First-principles data

optPBE-vdW run on monoclinic ordered CaMg0.5Zn0.5Bi2 (C2) (remark: doubtful) finished: density of electronic states g(E) within roughly 0.4 eV on either side of the Fermi level = 0.170 states/eV per atom
r²SCAN+rVV10 run on Mg4LaIr2 (P42/mnm) finished: density of electronic states g(E) within roughly 0.4 eV on either side of the Fermi level = 0.391 states/eV per atom
HSE06 hybrid DFT run on Mg8YAg4 (C2/m) finished: density of electronic states g(E) within roughly 0.4 eV on either side of the Fermi level = 0.423 states/eV per atom
r²SCAN+rVV10 run on cubic VMn2Ga (Fm-3m) (remark: doubtful) finished: density of electronic states g(E) within roughly 0.4 eV on either side of the Fermi level = 0.465 states/eV per atom, spin polarisation near the Fermi level = 2.77 %, maximum atom-resolved spin moment = 3.373 Bohr magnetons [observed: ordered moment 1.28 μB (for Mn, with roughly 8% anti-site disorder, at 6 K, by neutron diffraction)]
TASK run on Zn4InPbSi2As8 (Amm2) finished: density of electronic states g(E) within roughly 0.4 eV on either side of the Fermi level = 0.284 states/eV per atom
SCAN+rVV10 run on monoclinic Ag6Zn6Sn (C2/m) finished: density of electronic states g(E) within roughly 0.4 eV on either side of the Fermi level = 0.252 states/eV per atom
r²SCAN-L run on Hf3Zr2C2N3 (I4mm) finished: density of electronic states g(E) within roughly 0.4 eV on either side of the Fermi level = 0.254 states/eV per atom
vdW-DF run on CrB-type NiB, C on the B site (C_B), 25% C-doped finished: density of electronic states g(E) within roughly 0.4 eV on either side of the Fermi level = 0.435 states/eV per atom
DFT (PBEsol) run on tetragonal YFe4Ge2 (P42/mnm) finished: density of electronic states g(E) within roughly 0.4 eV on either side of the Fermi level = 0.913 states/eV per atom, spin polarisation near the Fermi level = -16.78 %, maximum atom-resolved spin moment = 0.993 Bohr magnetons [observed: YFe4Ge2 (Pnnm): ordered moment 0.63 μB (polycrystal, for Fe, 1.5 K, neutron powder diffraction)]
AM05 run on tetragonal Sr2RhPt3Si4 (P-4m2), neutral Rh self-interstitial (Rh_i), 30-atom host supercell finished: density of electronic states g(E) within roughly 0.4 eV on either side of the Fermi level = 0.474 states/eV per atom
HSE06 hybrid DFT run on tetragonal CoGa4Al (I4/mcm), neutral Al-on-Co antisite (Al_Co), 24-atom host supercell finished: density of electronic states g(E) within roughly 0.4 eV on either side of the Fermi level = 0.224 states/eV per atom
SCAN+rVV10 run on orthorhombic Pt4NiCu11 (Fmmm), Mg on the Cu site (Mg_Cu) (site 5 of 5), sublattice concentration 1/22 finished: density of electronic states g(E) within roughly 0.4 eV on either side of the Fermi level = 0.592 states/eV per atom
HSE06 hybrid DFT run on tetragonal Ti3AuAl2 (P4/mmm), neutral Ti-on-Au antisite (Ti_Au), 24-atom host supercell finished: density of electronic states g(E) within roughly 0.4 eV on either side of the Fermi level = 0.681 states/eV per atom
r2SCAN meta-GGA run on rhombohedral Zr4InTe8 (R-3m), neutral vacancy on the Zr sublattice (V_Zr) (site 1 of 2), 26-atom host supercell finished: density of electronic states g(E) within roughly 0.4 eV on either side of the Fermi level = 0.319 states/eV per atom
HSE06 hybrid DFT run on tetragonal CaRh2GeP (I4mm), In on the Ge site (In_Ge), 20% In-doped finished: density of electronic states g(E) within roughly 0.4 eV on either side of the Fermi level = 0.310 states/eV per atom
HSE06 hybrid DFT run on La2MnIr3Si4 (C222), Ge substituting for Si (site 3 of 3), 1 in 12 finished: density of electronic states g(E) within roughly 0.4 eV on either side of the Fermi level = 0.452 states/eV per atom, spin polarisation near the Fermi level = 1.95 %, net spin magnetic moment per cell = 11.8 Bohr magnetons, maximum atom-resolved spin moment = 4.096 Bohr magnetons
TASK run on tetragonal Sr2Mg4Sn3Bi (P-4m2), neutral vacancy on the Sr sublattice (V_Sr), 30-atom host supercell finished: density of electronic states g(E) within roughly 0.4 eV on either side of the Fermi level = 0.248 states/eV per atom
HSE12s run on monoclinic Fe4Pt2Pd5Ni5 (Cm) finished: density of electronic states g(E) within roughly 0.4 eV on either side of the Fermi level = 0.238 states/eV per atom, spin polarisation near the Fermi level = -16.46 %, maximum atom-resolved spin moment = 3.727 Bohr magnetons
r2SCAN meta-GGA run on tetragonal Y3AgGa12 (P4/mmm) finished: density of electronic states g(E) within roughly 0.4 eV on either side of the Fermi level = 0.315 states/eV per atom
DFT (PBEsol) run on HfZr7N8 (P-6m2), O substituting for N (site 1 of 4), 12.5% O finished: density of electronic states g(E) within roughly 0.4 eV on either side of the Fermi level = 0.292 states/eV per atom
HSE06 hybrid DFT run on cubic LaPd7 (Fm-3m) finished: density of electronic states g(E) within roughly 0.4 eV on either side of the Fermi level = 0.685 states/eV per atom
optPBE-vdW run on Mg2NbRh4In (P4/mmm), Au substituting for Rh, 1 in 16 finished: density of electronic states g(E) within roughly 0.4 eV on either side of the Fermi level = 0.483 states/eV per atom
r²SCAN+SOC run on monoclinic HfTa5C6 (C2/m), neutral vacancy on the C sublattice (V_C) (site 1 of 2), 36-atom host supercell finished: density of electronic states g(E) within roughly 0.4 eV on either side of the Fermi level = 0.289 states/eV per atom
r2SCAN meta-GGA run on hexagonal Cu13Zn3 (P-6m2), Mg on the Zn site (Mg_Zn) (site 2 of 2), sublattice concentration 1/9 finished: density of electronic states g(E) within roughly 0.4 eV on either side of the Fermi level = 0.274 states/eV per atom
r2SCAN meta-GGA run on Y2Cu4AlGe3 (C222), Zn substituting for Ge (5-fold site), 1 in 9 finished: density of electronic states g(E) within roughly 0.4 eV on either side of the Fermi level = 0.312 states/eV per atom
HSE06 hybrid DFT run on Ag2Cu (C2/m), Cd substituting for Ag (site 3 of 3), 1 in 24 finished: density of electronic states g(E) within roughly 0.4 eV on either side of the Fermi level = 0.235 states/eV per atom
r²SCAN+SOC run on tetragonal TiNi2ZnAl4 (I4/mmm), Ta on the Ti site (Ta_Ti), sublattice concentration 1/4 finished: density of electronic states g(E) within roughly 0.4 eV on either side of the Fermi level = 0.368 states/eV per atom
PBEsol+SOC run on tetragonal FePdP (P4/nmm), As on the P site (As_P), sublattice concentration 1/8 finished: density of electronic states g(E) within roughly 0.4 eV on either side of the Fermi level = 0.917 states/eV per atom, net spin magnetic moment per cell = 4.728 Bohr magnetons, maximum atom-resolved spin moment = 0.581 Bohr magnetons, magnitude of the largest atomic orbital magnetic moment = 0.013 Bohr magnetons
DFT (PBEsol) run on tetragonal CaY2SnN (P4/mmm), neutral Y-on-Ca antisite (Y_Ca), 30-atom host supercell finished: density of electronic states g(E) within roughly 0.4 eV on either side of the Fermi level = 0.455 states/eV per atom
HSE06 hybrid DFT run on rhombohedral Fe3Co4 (R-3m) finished: density of electronic states g(E) within roughly 0.4 eV on either side of the Fermi level = 0.263 states/eV per atom, spin polarisation near the Fermi level = -23.85 %, maximum atom-resolved spin moment = 3.298 Bohr magnetons
r2SCAN meta-GGA run on orthorhombic MgAg14Al (Amm2), neutral vacancy on the Ag sublattice (V_Ag) (site 2 of 7), 32-atom host supercell (remark: doubtful) finished: density of electronic states g(E) within roughly 0.4 eV on either side of the Fermi level = 0.301 states/eV per atom
HSE06 hybrid DFT run on L10 VRh, Mn on the vanadium site (Mn_V), sublattice concentration 1/16 finished: density of electronic states g(E) within roughly 0.4 eV on either side of the Fermi level = 0.618 states/eV per atom